First-principles data

[r²SCAN+rVV10] CrBaCl₄ [I4/mcm]: average volume per atom = 27.9 Å³/atom
[DFT-r2SCAN] Be₂Rh₂Ba [I4/mmm]: net spin moment = 0.00 μB per atom
[DFT-r2SCAN] PtCo₅ [R32]: net spin moment = 1.60 μB per atom
[DFT-r2SCAN] BaPa2O6 [Immm]: average volume per atom = 14.3 Å³/atom
[DFT-HSE06] LaTeI [P2₁/c]: calculated smallest direct gap = 2.32 eV
[DFT-r2SCAN] YCa₂N₂ [P3̄m1]: average volume per atom = 20.4 Å³/atom
[DFT-PBE] Ta₄HfB₄C [Immm]: ρ_calc = 13.59 g cm⁻³, atomization energy per atom = 7.98 eV atom⁻¹, DOS at the Fermi level = 0.20 per eV per atom
[DFT-r2SCAN] ZrAl2Si [I4/mmm]: net spin moment = 0.00 μB per atom
[r²SCAN+U] CoRbO₂ [Pnma]: average volume per atom = 16.9 Å³/atom
[DFT-r2SCAN] BaSrF4 [P-6]: average volume per atom = 16.0 Å³/atom
[DFT-r2SCAN] AgCs₂F₄ [Cmce]: ρ_calc = 5.02 g cm⁻³, energy relative to the most stable decomposition products = -8 meV atom⁻¹, atomization energy per atom = 3.43 eV atom⁻¹
[AFQMC on the volume (with the RPA's size correction and r²SCAN's curve)] BeLiSb [P6₃mc]: AFQMC equilibrium volume = 16.61 Å³/atom, B_AFQMC = 62 GPa [observed: volume 16.78 Å³/atom (diffraction)]